monoclinic B4P3N (No. 8) was studied in PBEsol, where its E_form equals -0.31 eV atom⁻¹.
rock-salt NaF (Fm-3m) (+1% uniaxial strain along [111]) was studied in PBE, where its strain energy E_s equals 0.276 meV/atom and its applied uniaxial stress (σ > 0 for tension) equals 0.682 GPa.
BaSb2O6 (P-31m) was studied in PBE+D3(BJ), where its CBM effective mass equals 0.44 m_e.
In experiments on CuI (F-43m), the electron mass is 0.33 m_e. Within rSCAN, zinc-blende CuI is found to have a CBM effective mass of 0.18 m_e.
trigonal ordered Sn0.25Si0.75 (No. 156) (-1% biaxial strain in the (0001) plane) was studied in PBEsol, where its Voigt–Reuss–Hill shear modulus equals 39.48 GPa, its Hill Young's modulus E_H equals 101.5 GPa, its elastic constant C11 equals 131.5 GPa, its elastic constant C12 equals 63.01 GPa, its elastic constant C13 equals 36.64 GPa and its elastic constant C33 equals 173.7 GPa.
GaBAs2 (R3m) (+1.5% uniaxial strain along [0001]) was studied in PET-OMat-S (machine-learned potential), where its strain energy E_s equals 2.209 meV/atom and its applied uniaxial stress (σ > 0 for tension) equals 2.508 GPa.
Within PBE+D3, K2Te (Fm-3m) is found to have a CBM effective mass of 0.30 m_e.
Within PBE+D3, hexagonal Li3P (P63/mmc) (+1% biaxial strain in the (11-20) plane) is found to have a CBM effective mass of 0.30 m_e.
Within PBEsol, Pt2Ga3 (P-3m1) is found to have a mean density of states in a window of roughly ±0.2 eV centred on E_F of 0.227 states/eV per atom, a Voigt–Reuss–Hill shear modulus of 44.85 GPa, a Hill Young's modulus E_H of 122.6 GPa, an elastic constant C11 of 199.8 GPa, an elastic constant C12 of 118.2 GPa and an elastic constant C13 of 128.3 GPa.
Experimentally, GaAs (F-43m) has a band gap of 1.43 eV (bulk). zinc-blende GaAs (F-43m) was studied in PBEsol, where its theoretical band gap E_g equals 0.43 eV.
As measured, YOF (R-3m) at ambient pressure has a band gap of 7.2 eV (powder). trigonal YOF (at 10 GPa) was studied in PBE, where its theoretical band gap E_g equals 5.17 eV.
Within WC, rock-salt BaTe (Fm-3m) (+2% biaxial strain in the (001) plane) (remark: doubtful) is found to have a CBM effective mass of 0.36 m_e.